Computed values

| Crystal | Space group | Functional | Volume [Å3/atom] | measured |
|---|---|---|---|---|
| RuAsTe | P21/c, #14 | r2SCAN | 19.9 | - |
| CsAuS3 | P21/m, #11 | r2SCAN+rVV10 | 28.4 | - |
| Ti2Ni9Si | R-3m, #166 | r2SCAN | 11.1 | - |
| CaHfN2 | R-3m, #166 | HSE06 | 13.0 | - |
| Tl2ZnI4 | P21, #4 | r2SCAN+rVV10 | 38.7 | volume = 38.66 Å³/atom (diffraction) |
| CoFeSiO4 | Imma, #74 | r2SCAN+U | 9.8 | - |
| Sr2HfTiO6 | P4/mbm, #127 | r2SCAN | 12.8 | - |
| SrCaFe2O6 | R32 | r2SCAN+U | 11.1 | - |